Computed values

compound	space group	method	remark	result	measured
SnHfSe4	C2/m	DFT-HSE06	-	computed electronic band gap 0.26 eV	-
V3Rh2Ir	Ima2	DFT-r2SCAN	-	bulk resistivity times mean free path along the axis where the product is largest 30.4 ×10⁻¹⁶ Ω m²; transport spin polarization -3 %	-
Sr2IrIn2	C2/m	DFT-r2SCAN	-	computed SOC-corrected band gap 0.00 eV	-
S	P212121	r2SCAN+rVV10	-	volume 24.5 Å^3/atom	S (Fddd): volume 25.76 Å³/atom (298 K, diffraction)
YLiRb2Cl6	Fm-3m	r2SCAN+rVV10	-	electron band mass 1.80 m₀	-
In3Cu2La2	C2/m	DFT-r2SCAN	-	ΔE_f -0.42 eV atom⁻¹	-
SnGa4	C2/m	DFT-r2SCAN	-	d_NN(Ga–Ga) 2.54 Å; nearest-neighbour bond length d(Ga–Sn) 3.10 Å	-
ZrKCs2F6	R-3	DFT-r2SCAN	-	net spin moment 0.00 μB/atom	-
C20H32Cl9In3P4	P1	r2SCAN+rVV10	-	average partial charge on indium by Bader partitioning 1.56 e; average partial charge on carbon by Bader partitioning -0.42 e; average partial charge on phosphorus by Bader partitioning 1.76 e; average partial charge on hydrogen by Bader partitioning 0.08 e; average partial charge on chlorine by Bader partitioning -0.65 e	-
Sc2BaS3	P-3m1	DFT-r2SCAN	metallic, and in good metals electrons carry most of the heat	B/G 1.73; longitudinal sound velocity 5.81 km/s; shear wave velocity 3.32 km/s; average speed of sound 3.69 km/s; T_Debye 395 K; minimum lattice thermal conductivity 0.90 W/(m·K)	-
NbAuAl	P-6m2	DFT-r2SCAN	-	average Bader volume of Nb 15.6 Å3; average Bader volume of Au 25.2 Å3; average Bader volume of Al 9.8 Å3	-
LiKSiP2	C2/m	DFT-HSE06	-	computed electronic band gap 1.13 eV	-